Calculated properties

With r²SCAN, we obtain for ordered Si3.5Ge1.5C2 [R3m, #160] (under biaxial strain of -0.75% in the (0001) plane) a theoretical bandgap energy of 0.00 eV. With RPBE, we obtain for cubic RbPbI3 [Pm-3m] a bulk elastic modulus of 13 GPa. Measurements on GeTe (Fm-3m) find a volume of 27.16 Å³/atom (diffraction). With PBE, we obtain for cubic germanium telluride [Fm-3m, #225] a V/N of 27.8 Å3/atom. Calculations on Al9NbTa2 [C2/m, #12] with SCAN yield a theoretical bandgap energy of 0.00 eV. Calculations on Hf3Si5C4Ge4 [Pm, #6] with PBEsol yield a first-shell ⟨d⟩ at the Hf site of 2.239 Å. Calculations on Ga5In2P7 [R3m, #160] with PBEsol yield an average electron effective mass of 0.10 m_e. Calculations on ordered TiSi0.5Ge1.5 [Pc, #7] with MACE-MPA-0 (machine-learned potential) yield an E_form of -0.44 eV per atom. Calculations on ZnAuMn2 [P4/mmm, #123] (under uniaxial strain of -1% in the [110] direction) with PBEsol yield a V/N of 14.2 Å3/atom.